Ge₆H₁₂N₃OP (R3m) was studied in r2SCAN+rVV10, where its cell volume per atom equals 13.2 A^3/atom. IrPb (Cmcm) was studied in PBEsol, where its cell volume per atom equals 20.7 A^3/atom. In the lab, IrPb (P63/mmc) shows a volume of 19.21 Å³/atom (diffraction). Within PBEsol, SiNi₃Ge₂ (P3m1) is found to have a cell volume per atom of 13.2 A^3/atom. Within PET-OMat-S (machine-learned potential), K₅CuBi₂ (R3̄m) is found to have a cell volume per atom of 39.0 A^3/atom. Within HSE06, BiSc₃O₆ (R3̄) is found to have a cell volume per atom of 13.7 A^3/atom. Na2AgCuTe2 (P-6m2) was studied in HSE06, where its cell volume per atom equals 25.7 A^3/atom. Within rev-vdW-DF2, ordered Mg₀.₅Hg₀.₅S (P2₁/m) is found to have a cell volume per atom of 25.2 A^3/atom. Within r²SCAN, Zr₇Mo (P4/mmm) is found to have a cell volume per atom of 21.8 A^3/atom.